Computed values

cubic distrontium silicide (Fm3̄m, No. 225) | r²SCAN | V/N: 37.0 Å3/atom [lab value: Sr2Si (Pnma): volume 33.35 Å³/atom (diffraction)]
MnBaF₅ (P2₁2₁2₁, No. 19) | r²SCAN+U | V/N: 14.2 Å3/atom [lab value: volume 14.30 Å³/atom (diffraction)]